Simulation summary

With optPBE-vdW, we obtain for Ni2AgAuSe8 (C2/m) a density of states within about 0.4 eV of the Fermi level of 0.475 states/eV per atom.
Calculations on CdNi2Br6 (P-31m) with rVV10 yield a magnetic moment of 0.4 μB per atom.
Calculations on Mg3S2Te (P-3m1) (under uniaxial strain of -1% in the [11-20] direction) with r2SCAN meta-GGA yield a volume of 20 Å³ per atom.
Calculations on Hf5Ga2Ge3 (R-3m) with DFT (PBEsol) yield a density of states within about 0.2 eV of the Fermi level of 0.464 states/eV per atom.
With r2SCAN meta-GGA, we obtain for Na2Ba2UO2S4 (P-1) (+3.6% uniaxial strain along [001], other dimensions held) a theoretical smallest direct gap of 1.419 eV.
With DFT (PBEsol), we obtain for Pd3RhNi (Cm) a lattice constant a of 8.486 Å, a lattice constant b of 3.782 Å, a lattice constant c of 5.995 Å, a density of 11.72 g/cm³, a mean distance to the nearest neighbour of 2.648 Å and a β of the conventional cell of 134.9 °.
With r2SCAN+rVV10, we obtain for IrPdGe (P4/nmm) a density of states within about 0.2 eV of the Fermi level of 0.622 states/eV per atom.
With r2SCAN meta-GGA, we obtain for FeIrO4 (I4_1md) a magnetic moment of 0.3 μB per atom.
With DFT-LDA, we obtain for WSe3 (P4/mbm) (remark: doubtful: the gap is so narrow that the bands may be crossed or inverted) a theoretical band gap of 0.1 eV.
With r2SCAN meta-GGA, we obtain for In2AlN3 (P3m1) (+1.5% [0001] uniaxial strain, lateral dimensions fixed) a hole mass (harmonic mean over directions) of 0.321 m_e.
With r2SCAN+rVV10, we obtain for ZnCN2 (R-3m) (+2% uniaxial strain along [1-100]) a mean transverse strain of -0.476 %.
Calculations on NaLiZnSe2 (P3m1) with DFT (PBEsol) yield a lowest optical phonon at the zone centre (negative if imaginary) of 75.31 cm⁻¹.
With r2SCAN meta-GGA, we obtain for Pt2CoRu5Al8 (I4/mmm) (-1% equibiaxial strain in (100)) a density of states within about 0.4 eV of the Fermi level of 0.446 states/eV per atom, an energy relative to the unstrained cell of 3.796 meV/atom and a mean in-plane stress, positive in tension of -4.604 GPa.
Calculations on Nb3Ru (Pm-3n) (+1% [111] uniaxial strain, lateral dimensions fixed) with r2SCAN+rVV10 yield a density of states within about 0.2 eV of the Fermi level of 0.667 states/eV per atom, an energy relative to the unstrained cell of 1.564 meV/atom and a uniaxial stress, positive in tension of 2.955 GPa.
Calculations on Li2SnBr6 (P-31m) with MACE-MPA-0+D3(BJ) (machine-learned potential) yield an elastic constant C44 of 4.19 GPa and a Poisson's ratio (Hill average) of 0.265.
With DFT (PBEsol), we obtain for ZrNb2Ti3Ge2Si (Amm2) a volume of 16 Å³ per atom.
Calculations on MoFe3 (Pmmn) with EAM (force field) (remark: doubtful: it relaxed to a cell whose proportions differ from the given one's by over 8%) yield a lowest optical phonon at the zone centre (negative if imaginary) of -61.00 cm⁻¹.
Calculations on In4Al2SbAs5 (P3m1) with PET-OMat-S+D3(BJ) (machine-learned potential) yield a formation energy of -0.2 eV per atom.
With HSE06 hybrid DFT, we obtain for ScCu5 (F-43m) a volume of 14 Å³ per atom.
Calculations on CS2 (P4_2/mnm) with optPBE-vdW (remark: doubtful) yield an electron effective mass of 1.64 electron masses.
With N12-SX, we obtain for Pt7Cu (Fm-3m) (+3% biaxial strain in the (001) plane) a theoretical band gap of 0.0 eV.
Calculations on BaCaRh4In2 (P2/m) (+3.6% equibiaxial strain in (001)) with DFT-LDA yield a theoretical band gap of 0.0 eV.
Calculations on Cu2HgZrS2Te2 (C2) (-0.75% uniaxial strain along [001]) with DFT (PBEsol) (remark: doubtful: the gap is so narrow that the bands may be inverted) yield a hole mass (harmonic mean over directions) of 0.531 m_e.
With DFT-LDA, we obtain for CuCr2Se4 (Fd-3m) (-2.25% uniaxial strain along [111]) a density of states within about 0.4 eV of the Fermi level of 0.349 states/eV per atom, a spin polarisation near the Fermi level of 68.08 % and a largest spin moment on one atom of 3.060 μB. When unstrained CuCr2Se4 (Fd-3m) is measured, the ordered moment is 2.81 μB (for Cr, neutron diffraction).